Computed values

HfSiO4 [P-3m1] by r2SCAN => volume 22 Å³/atom; vs experiment: HfSiO4 (I41/amd): volume = 10.73 Å³/atom (diffraction)
TaNb3P4 [P3m1, no. 156] by PBE => volume 20 Å³/atom